First-principles data

formula & space group & case & method & remark & result & observed \\
\hline
MoCo2Al & Fm-3m & spins parallel & DFT (PBEsol) & - & V/N 12.3 Å³ per atom & - \\
hexagonal Fe₆GaGe & P6̄m2 & - & EV93 & - & reflectance at 589 nm 59.39 %; optical constant n at 589 nm 3.022; imaginary refractive index (589 nm) 3.686; optical constant n at 193 nm 1.834; imaginary refractive index (193 nm) 2.282 & - \\
Li5HF4 & R-3m & +4.5% biaxial strain in the (0001) plane, other dimensions held & SG4 & - & effective mass of electrons 0.74 m_0 & - \\
TiAs2O6F2 & P-3m1 & - & evGW0@r²SCAN & - & calculated electronic band gap 5.39 eV & - \\
rhombohedral Hg₂Mg₃S₄Se & R3m & - & WC & - & hole conductivity effective mass (directional harmonic mean) 0.274 m_0 & - \\
rhombohedral MgSc₂S₄ & R3̄m & - & HSE06+D3 & - & stiffness matrix element C33 26.38 GPa; stiffness matrix element C44 6.92 GPa; polycrystalline Poisson's ratio ν (Hill average) 0.341 & - \\
tetragonal Na₂AlH₅ & P4/mmm & +3.6% biaxial strain in (110), no Poisson relaxation & hybrid DFT (HSE06) & - & effective mass of electrons 0.44 m_0 & - \\
RuCo2NiSi2 & P3m1 & - & PET-OMat-S (machine-learned potential) & - & E_form -0.38 eV atom⁻¹ & - \\
cubic MgBe₃Se₄ & P4̄3m & -1.5% equibiaxial strain in (001) & TASK & - & effective mass of electrons 0.40 m_0 & - \\
orthorhombic In₄AlP₄Sb & Imm2 & - & GAM & - & lowest zone-center optical phonon frequency (negative if imaginary) 40.85 1/cm & - \\
tetragonal GdSH & P4/nmm & at 4 GPa & DFT (PBEsol) & - & V/N 14.6 Å³ per atom & - \\
trigonal CaMn₂Sb₂ & P3̄m1 & - & DFT (PBEsol) & not the ground state & lattice parameter a 4.175 Å; length of lattice vector c 7.595 Å; density ρ 5.698 g/cm3; average nearest-neighbour interatomic distance 2.702 Å; shortest Ca–neighbor distance in the first coordination shell 3.133 Å; first-shell Ca bond distance (max.) 3.133 Å & a = 4.536, c = 7.493 Å (single crystal, single-crystal XRD) \\